DFT results

formula & symmetry & system & experiment & method & remark & result \\
\hline
Al1 Nb2 & I4/mmm & - & - & DFT-PBEsol & - & DOS near E$_F$ (about ±0.2 eV) 1.046 states/eV per atom; mean Fermi velocity ⟨v$_F$⟩ 2.879 10⁵ m/s; arithmetic mean of the Voigt and Reuss shear moduli 55.81 GPa; Hill Young's modulus E$_H$ 149.9 GPa; single-crystal elastic constant C11 225.8 GPa; single-crystal elastic constant C12 146.4 GPa \\
Al2 La1 O6 Sc1 & P$\bar{3}$m1 & - & - & DFT-PBEsol & - & mean atomic volume 11.8 Å³/atom \\
Au1 Cd2 Ga1 Se4 & I$\bar{4}$2m & - & - & DFT (r2SCAN) & - & mean atomic volume 26.7 Å³/atom \\
Al2 Au3 Ga1 Ta3 Zn3 & P$\bar{1}$ & - & - & r²SCAN+SOC & doubtful: it includes the strain energy of another functional's geometry & formation enthalpy -0.21 eV atom⁻¹ \\
Cd1 Mg2 O7 Zn4 & R3m & uniaxial [0001] strain of -4.5% & - & DFT (r2SCAN) & - & mean atomic volume 12.2 Å³/atom \\
Mo1 Pt2 Se5 Te1 & P3m1 & - & - & r²SCAN+rVV10 & - & mean atomic volume 22.4 Å³/atom \\
huanzalaite (MgWO$_4$) & - & ε$_{biax}$ = -0.5% in the (001) plane & unstrained MgWO4 (wolframite, P2/c): band gap = 4.06 eV (direct, optical absorption) & hybrid DFT (HSE06) & - & calculated direct gap E$_g$,dir 4.989 eV; energy difference ΔE with respect to the unstrained lattice 0.574 meV atom⁻¹; mean in-plane stress σ$_∥$ (positive = tensile) -1.369 GPa \\
F1 Lu1 S1 & R$\bar{3}$m & - & a = 3.975, c = 24.629 Å (diffraction); F1 Lu1 S1 (hexagonal β, P63/mmc): density = 6.73 g/cm³ (X-ray density) & DFT (r2SCAN) & - & unit cell dimension a 3.913 Å; c-axis length 24.84 Å; crystal density 6.838 g/cm3; mean nearest-neighbor separation 2.483 Å; smallest first-neighbour distance of sulfur 2.678 Å; longest S–X distance (X = first-shell neighbor) 2.702 Å \\
Ca1 N1 Nb1 O2 & I4/mcm & - & - & DFT-PBEsol & - & harmonic average of the effective mass of holes over crystal directions 0.389 m0 \\
F6 K1 Re1 & Fm$\bar{3}$m & uniaxial [110] strain of +1% & - & DFT-PBEsol & - & spin polarisation near the Fermi level 100 %; maximum local spin moment 1.523 μB; energy difference ΔE with respect to the unstrained lattice -0.008 meV atom⁻¹; applied uniaxial stress (σ > 0 for tension) 0.040 GPa \\
In2 K1 O2 Tl1 & Cm & at a pressure of 8 GPa & - & DFT (r2SCAN) & - & longest Tl–X distance (X = first-shell neighbor) 3.619 Å; volume strain ε$_V$ -17.67 % \\
Al1 Ga1 O3 & R3c & - & - & DFT-PBEsol & - & mean atomic volume 9.1 Å³/atom \\